Task: estimate the rVV10 result for monoclinic VSCl (C2/m).
Answer: lowest q = 0 optical phonon frequency ν_opt (minus sign if imaginary) 104.4 cm-1

Task: estimate the r²SCAN result for a silicon-on-phosphorus substitution (Si_P) (site 6 of 6) in monoclinic Al₄GaB₃P₈ (Cm) (Si doping level: 6.25%).
Answer: theoretical largest energy gap near the Fermi level 0.895 eV and theoretical energy separation between the highest filled and lowest empty states 0.000 eV

Task: estimate the r²SCAN result for the (100) surface of monoclinic BaPt₂GeBi (P2₁/m) (14.3 Å thick film).
Answer: work function φ 3.57 eV

Q: What does PBEsol give for tetragonal Ag₂Au₂La (I4/mmm)?
A: The atomic volume is 21.3 Å^3/atom.

Q: What does r²SCAN give for a neutral tin vacancy (V_Sn) (site 1 of 6) in rhombohedral ordered Sn₀.₆Ge₀.₁Si₀.₃ (R3m) (30-site supercell) (remark: doubtful: a label or description may not fit the structure that was computed)?
A: The D(E) averaged from about 0.4 eV below to about 0.4 eV above E_F is 0.254 states/eV per atom.

Task: estimate the PBEsol+SOC result for the (100) surface of tetragonal GdTe₂ (P4/nmm) (8.8 Å thick film).
Answer: ionization energy 4.92 eV

Task: estimate the vdW-DF2 result for rhombohedral ordered Ba₀.₅Ca₀.₅ (R3̄m).
Answer: D(E) averaged from about 0.4 eV below to about 0.4 eV above E_F 1.559 states/eV per atom

Task: estimate the PBEsol result for a phosphorus-on-sulfur substitution (P_S) in hexagonal YbCsS₂ (P6₃/mmc) (substituted fraction x = 1/16).
Answer: substitution energy E_sub 2.63 eV

Task: estimate the HLE17 result for L10 IrV.
Answer: D(E) averaged from about 0.4 eV below to about 0.4 eV above E_F 1.172 states/eV per atom

Q: What does WC give for the (010) surface of monoclinic Hg₂SnCs₂Te₄ (C2/m) (9.4 Å thick film)?
A: The E_vac − E_CBM is 3.09 eV.

Q: What does PET-OMat-S (machine-learned potential) give for the (11-20) surface of Sr6Pt2Au (P-31m) (3.7 Å film)?
A: The γ_surf is 0.55 J m⁻².

Task: estimate the HSE06 result for As substituting for Se (next to 1 Y) in Ba2YInSe5 (P21) (1 in 20) (remark: doubtful).
Answer: theoretical largest energy gap near the Fermi level 0.913 eV
Experiment gives undoped Ba2YInSe5 (Cmc21) a band gap of 2.31 eV (powder, diffuse reflectance).